## wurtzite AlN with P on 2.08% of the anion sites, stress-free, Al48PN47 cell
LDA results
remark: not checked against measurements
lattice constant a: 3.104 Å
lattice constant c: 4.971 Å

## Sc-doped layered hexagonal GaN (41.7% of cation sites, layers held flat), epitaxial constraint: wurtzite-phase (0001), biaxial strain +3%, single quasirandom configuration, Ga28Sc20N48
r2SCAN results
remark: not checked against measurements
lattice constant a: 3.437 Å
lattice constant c: 4.620 Å

## tetragonal Pd2Be (space group I4/mmm)
r2SCAN results
lattice constant a: 2.7541 Å
lattice constant c: 9.7928 Å
lab value: a = 2.75, c = 9.715 Å (295 K, powder X-ray diffraction)

## w-ZnO:Mg with Mg at 50% of cation sites, located in every other (0001) cation plane, Zn24Mg24O48 periodic cell, no epitaxial constraint, relaxed lattice
r2SCAN+rVV10 results
remark: not checked against measurements
lattice constant a: 3.254 Å
lattice constant c: 5.109 Å

## zinc blende AlN with Mg on 33.3% of the cation sites and V on 16.7% of the cation sites, stress-free, one quasi-random Al24Mg16V8N48 cell
PBEsol results
remark: not checked against measurements
lattice constant a: 4.494 Å

## wurtzite-type Al0.75Sc0.25N with gallium substituted on 8.33% of the cation sites, (0001) film, 0% epitaxial strain, one Al32Sc12Ga4N48 SQS supercell
r2SCAN results
remark: not checked against measurements
lattice constant a: 3.227 Å
lattice constant c: 5.038 Å

## rutile-type TiO2, (001) epi film at 25% of full lattice-matching strain to WO2, sp. gr. I-4, ideal rutile coordinates with a ≤ b
PBEsol results
remark: not checked against measurements
lattice constant a: 4.667 Å
lattice constant b: 4.667 Å
lattice constant c: 2.915 Å
volume per formula unit: 31.75 Å³

## wurtzite AlN co-doped with Ca (8.33% of cation sites) and Ti (8.33% of cation sites), (0001) film, +2% epitaxial strain, one Al40Ca4Ti4N48 SQS supercell
r2SCAN results
remark: not checked against measurements
lattice constant a: 3.248 Å
lattice constant c: 4.946 Å

## cation-deficient wurtzite ZnO with 4.17% of cation sites vacant to compensate Ga on 8.33% of cation sites, zero pressure, one Zn42Ga4O48 SQS
HSE06 results
remark: not checked against measurements
lattice constant a: 3.251 Å
lattice constant c: 5.202 Å

## B3-type GaN with Gd at 50% cation-site occupancy, zero pressure, one Ga24Gd24N48 SQS
LDA results
remark: not checked against measurements
lattice constant a: 4.841 Å

## titanium-doped HfO2 in the polar Pca2_1 phase, Ti on 12.5% of cation sites, (001) film, +2% epitaxial strain, one Hf28Ti4O64 SQS supercell
r2SCAN+rVV10 results
remark: not checked against measurements
lattice constant a: 5.316 Å
lattice constant b: 5.077 Å
lattice constant c: 4.978 Å

## C15 RbBi2
r2SCAN results
remark: without dispersion, so weakly bound layers or chains may lie too far apart
lattice constant a: 9.622 Å
lab value: a = 9.601 Å (C15 Cu2Mg type)

## polar o-HfO2 with 3.12% of the cations replaced by Sr and 1.56% of the O sites left vacant as compensation, (001) film, 0% epitaxial strain, one Hf31SrO63 SQS supercell
r2SCAN results
remark: not checked against measurements
lattice constant a: 5.259 Å
lattice constant b: 5.035 Å
lattice constant c: 5.083 Å

## charge-compensated La/Al co-doped polar orthorhombic Hf0.5Zr0.5O2 (Pca2_1) with La on 3.12% and Al on 3.12% of cation sites and vacancies on 1.56% of O sites, zero pressure, one Hf15Zr15LaAlO63 SQS
r2SCAN results
remark: not checked against measurements
lattice constant a: 5.265 Å
lattice constant b: 5.041 Å
lattice constant c: 5.098 Å

## zinc blende AlN co-doped with 4.17% Mg and 4.17% Zr on the cation sites, zero pressure, one Al44Mg2Zr2N48 SQS
PBEsol results
remark: not checked against measurements
lattice constant a: 4.415 Å

## polar orthorhombic (Pca21) HfO2 with Al on 6.25% of the cation sites, Y on 6.25% of the cation sites and compensating vacancies on 3.12% of the O sites, stress-free, one quasi-random Hf28Al2Y2O62 cell
HSE06 results
remark: not checked against measurements; the polar phase is strongly distorted
lattice constant a: 5.220 Å
lattice constant b: 5.062 Å
lattice constant c: 5.067 Å